Calculated properties

revPBE+D3(BJ) run on cubic LaAlO3, +2% isotropic strain within the (001) plane finished: cell volume per atom = 11 Å^3/atom [experimental value: unstrained LaAlO3 (Pm-3m): volume = 11.08 Å³/atom (diffraction)]
rigid-ion Morse (force field) run on SnSi3O8 (Pmmm), +2% biaxial strain in the (001) plane finished: cell volume per atom = 10 Å^3/atom
DFT (LDA) run on Hf2CSn MAX phase finished: cell volume per atom = 17 Å^3/atom
GFN1-xTB (tight binding) run on zinc-blende SiGe (F-43m) finished: cell volume per atom = 23 Å^3/atom
DFT (PBEsol) run on B20 CoGe (P213), at 6 GPa finished: cell volume per atom = 12 Å^3/atom
PBE+D3(BJ) run on NbMo3S8 (P-6m2, hexagonal), +1.5% uniaxial strain parallel to [0001] finished: cell volume per atom = 18 Å^3/atom
DFT (r2SCAN) run on Si4GeSn3 (Cm, monoclinic) finished: cell volume per atom = 26 Å^3/atom
rev-vdW-DF2 run on 3R-TaS2, at 1 GPa finished: cell volume per atom = 19 Å^3/atom [experimental value: TaS2 (Fmm2) at ambient pressure: volume = 35.06 Å³/atom (diffraction)]